Simulation summary

Sc₂CuSi₃ [No. 69] by r²SCAN → B_0 112 GPa
AgAlTeSe [No. 24] by HSE06 → calculated minimum direct band gap 2.05 eV, calculated band gap in the presence of spin-orbit coupling 1.87 eV
InZr₂Te₄ [No. 10] by r²SCAN → mass density 5.62 g/cc, signed distance to the hull of all other phases (positive above) 34 meV atom⁻¹, cohesive energy 4.14 eV/atom, density of states at the Fermi level 0.40 per eV per atom
AgZnAl [No. 11] by r²SCAN → E_f -0.01 eV/atom
minrecordite CaZn(CO₃)₂ by HSE06 → calculated VBM–CBM gap 6.21 eV
(111)-oriented Ta₂BC surface [No. 63] by r²SCAN → γ_surf 2.27 J m⁻²
(211)-oriented Ta₆AlSb surface [No. 200] by PBEsol → workfunction 3.99 eV
Ca5Ir3O12 [P-62m] by r²SCAN → B_0 135 GPa
ScMgNb [No. 129] by r²SCAN → magnetization M 0.00 μB per atom
PtVO4 [Cmmm] by r²SCAN → mean atomic volume 10.3 A^3/atom
defect chalcopyrite magnesium gallium selenide by r2SCAN+rVV10 → magnetization M 0.00 μB per atom
ordered Hg₀.₅Zn₀.₅O [No. 166] by AFQMC on cohesion (with the RPA's size correction) → AFQMC cohesive energy 2.83 eV/atom, relative correlation contribution to the cohesive energy 62 %
Ti₂AsTe₂ [No. 166] by PBEsol+DMFT at 600 K with a fixed double counting, paramagnetic → paramagnetic DMFT band gap 0.0 eV, m*/m_DFT from DMFT 1.18, DMFT electronic specific heat coefficient per formula unit 7.1 mJ/(mol K²), instantaneous local moment from dynamical mean-field theory 1.594 Bohr magnetons, DMFT persistent local moment 0.12 Bohr magnetons
Cs2V3O8 [P4bm] by r²SCAN (remark: not an altermagnet) → current spin polarization along the optimal direction 0.00 %, maximal altermagnetic spin-splitting energy 0.00 eV, mean altermagnetic band splitting 0.000 eV
RaMn₂Sb₂ [No. 139] by r²SCAN → E_f -0.71 eV/atom
NiRh5Zn6 [Immm] by r²SCAN → shear modulus G 80 GPa, Young's modulus 210 GPa
Na₂BeCl₄ (sodium tetrachloroberyllate) [No. 62] by diffusion Monte Carlo on cohesion (with LDA's fixed nodes) → E_coh (DMC) 3.529 eV/atom
Mn₂Si [No. 194] by r²SCAN → mean atomic volume 12.6 A^3/atom
W₂FeB₂ [No. 127] by r²SCAN → maximum local magnetic moment 2.39 Bohr magnetons, J_s 0.00 T, absolute value of the spin polarization at E_F 0.00 %, energetic preference for ferromagnetism over the lowest-lying alternative ordering -63 meV per magnetic atom
LiBaPO₄ (lithium barium phosphate) [No. 173] by r²SCAN → B_0 73 GPa
NaInSi₂O₆ [No. 15] by r²SCAN → shear modulus G 57 GPa, Young's modulus 145 GPa
NbVCo [Amm2] by r²SCAN → mass density 8.06 g/cc, signed distance to the hull of all other phases (positive above) 21 meV atom⁻¹, cohesive energy 5.39 eV/atom, density of states at the Fermi level 0.86 per eV per atom
TiPd3Pt4 [I4/mmm] by LDA → μ_s (repulsion due to spin fluctuations) 0.29
ordered Mg₀.₇₅Cd₀.₂₅Te [No. 115] by HSE06 → calculated minimum direct band gap 2.70 eV, calculated band gap in the presence of spin-orbit coupling 2.42 eV, mass density 4.218 g/cc, signed distance to the hull of all other phases (positive above) 2 meV atom⁻¹; vs experimental value: Mg0.75Cd0.25Te (alloy, F-43m): band gap = 2.8 eV (film)
GeTe₂ (germanium ditelluride) [No. 122], (001)-oriented surface by r2SCAN+rVV10 → γ_surf 0.38 J m⁻²
Ti2Ni [I4/mmm], (102) surface, no spin by r²SCAN → workfunction 3.72 eV
NbNiAs₂ [No. 62] by r²SCAN → E_f -0.55 eV/atom
(331)-oriented Mn₂VGa surface [No. 225] by r²SCAN → γ_surf 1.91 J m⁻²
(331)-oriented ordered CdTe₀.₂₅Se₀.₇₅ surface [No. 215] by r2SCAN+rVV10 → γ_surf 0.54 J m⁻²
Na₄AgCl₅ [No. 71] by r2SCAN+rVV10 → shear modulus G 16 GPa, Young's modulus 42 GPa
LiAu7Al2 [I4/mmm], (112) surface by r²SCAN → workfunction 4.73 eV
(001)-oriented KBi₅S₈ surface [No. 8] by r²SCAN → γ_surf 0.26 J m⁻²